DFT results

When CuMnSbO4 [#74] is calculated with r2SCAN+U, the bulk modulus K is 112 GPa.

When TiSi [I41/amd] is calculated with DFT-r2SCAN, the bulk modulus K is 155 GPa.

When Cs2LiYF6 [#225] is calculated with DFT-r2SCAN, the bulk modulus K is 39 GPa.

When NaLaMn2O6 [#51] is calculated with r2SCAN+U, the bulk modulus K is 184 GPa.

When 3R-silver gallium oxide is calculated with r2SCAN+rVV10, the bulk modulus K is 166 GPa. In experiments on AgGaO2 (R-3m), the bulk modulus is 172 GPa (delafossite, powder, high-pressure X-ray diffraction).

We ran DFT-r2SCAN on FeNi2 [Cmmm] and found that its bulk modulus K is 200 GPa.

When Cd3ZnO4 [#166] is calculated with DFT-r2SCAN, the bulk modulus K is 157 GPa.

When KMn4GaSe2 [P4/mmm] is calculated with DFT-r2SCAN, the bulk modulus K is 35 GPa.

We ran r2SCAN+U on LuFe2CrO6 [#146] and found that its bulk modulus K is 194 GPa.

When α-MoSi2 [I4/mmm] is calculated with DFT-PBEsol, the bulk modulus K is 221 GPa. Experiment gives it a bulk modulus of 188.7 GPa (tetragonal, 298 K, sample density 5.966 g/cm3, about 95% dense).

When LiFeSi2O6 [#122] is calculated with r2SCAN+U, the bulk modulus K is 50 GPa.

When Mg3Ti2VN6 [#12] is calculated with DFT-r2SCAN, the bulk modulus K is 216 GPa.

We ran r2SCAN+U on Mn3AlO6 [Ia-3] and found that its bulk modulus K is 197 GPa.

We ran r2SCAN+U+rVV10 on CuNbO3 [#161] and found that its bulk modulus K is 183 GPa.

When MnSnO4 [#14] is calculated with r2SCAN+U, the bulk modulus K is 216 GPa.

When MnAlSiPS3 [#156] is calculated with r2SCAN+rVV10, the bulk modulus K is 45 GPa.

We ran r2SCAN+U on FeSiO3 [C2/c] and found that its bulk modulus K is 84 GPa. Measurements on it find a bulk modulus of 113 GPa (clinoferrosilite, C2/c, single crystal, isothermal, third-order Birch-Murnaghan fit, high-pressure phase extrapolated to zero pressure, high-pressure single-crystal XRD).

We ran DFT-r2SCAN on Sr7Ni2Pd15 [#164] and found that its bulk modulus K is 94 GPa.

We ran DFT-r2SCAN on K2Cd4MnO4(ClO4)(OH)8 [#1] and found that its bulk modulus K is 31 GPa.

We ran DFT-r2SCAN on TaRhCu [#44] and found that its bulk modulus K is 230 GPa.

We ran DFT-r2SCAN on Ba8Sc2Cr4Hf5V2As2O20 [P4/mmm] and found that its bulk modulus K is 123 GPa.

We ran DFT-r2SCAN on NbFe4Al7 [#123] and found that its bulk modulus K is 136 GPa.

When FeAsTe [P21212] is calculated with DFT-r2SCAN, the bulk modulus K is 119 GPa.

When Ba4ZrIr2O12 [#166] is calculated with DFT-r2SCAN, the bulk modulus K is 116 GPa.

We ran DFT-r2SCAN on NbS [Pnma] and found that its bulk modulus K is 130 GPa.

We ran r2SCAN+rVV10 on pyrite-type manganese disulfide and found that its bulk modulus K is 68 GPa. Measurements on it find a bulk modulus of 65.9 GPa (pyrite, powder, 300 K, synchrotron XRD in diamond anvil cell).

We ran DFT-r2SCAN on CuGa3Cr8Se16 [P-4m2] and found that its bulk modulus K is 73 GPa.

We ran DFT-r2SCAN on ScTh3P2O3N [Imm2] and found that its bulk modulus K is 116 GPa.

We ran r2SCAN+rVV10 on Cu3In2Ga3P2S6 [I-43m] and found that its bulk modulus K is 82 GPa.

We ran r2SCAN+U on ZnFeMoO4 [#74] and found that its bulk modulus K is 172 GPa.

When Nb4BN2 [Cmcm] is calculated with DFT-r2SCAN, the bulk modulus K is 279 GPa.

We ran DFT-r2SCAN on K4NbB3N6 [#229] and found that its bulk modulus K is 115 GPa.